Calculated properties

Q: What does hybrid DFT (HSE06) give for scheelite-type SrMoO4 in I41/a (on the r2SCAN structure)?
A: The theoretical Eg^dir is 5.25 eV.

Q: What does DD-RSH-CAM with spin-orbit coupling give for K₂Ce(PO₄)₂ in I4₁/amd (geometry optimized with r2SCAN)?
A: The theoretical Eg^dir is 6.73 eV.
In experiments on K2Ce(PO4)2 (P21/c), the band gap is 2.46 eV (optical absorption).

Q: What does vdW-DF2 give for MnGeAs₂ in I4̄2d?
A: The theoretical Eg^dir is 0.32 eV.

Task: estimate the PBE0 result for low-temperature argyrodite Ag₈SnSe₆ (remark: it relaxed far from the starting structure).
Answer: theoretical Eg^dir 1.34 eV
Measurements on it find an optical gap of 0.83 eV (β', 295 K, absorption edge).

Task: estimate the hybrid DFT (HSE06) result for cotunnite-type SnCl₂ in Pnma.
Answer: theoretical Eg^dir 4.05 eV
In experiments on it, the band gap is 3.9 eV (300 K, diffuse reflectance).

Q: What does DD-r2SCANH with spin-orbit coupling give for BiSeI in Pnma (on the r2SCAN+rVV10 structure)?
A: The theoretical Eg^dir is 1.58 eV.
As measured, BiSeI (Pnma) has a smallest direct gap of 1.39 eV (film, room-temperature photoluminescence peak).

Task: estimate the revPBE+D3 result for Tl₃TaS₄ in I4̄3m (remark: D3 may have made this false).
Answer: theoretical Eg^dir 2.61 eV
Experiment gives Tl3TaS4 (I-43m) an optical gap of 2.6 eV (optical transmittance edge).

Task: estimate the DD-r2SCANH with spin-orbit coupling result for CaZn₂P₂ in P3̄m1 (geometry optimized with r2SCAN).
Answer: theoretical Eg^dir 1.98 eV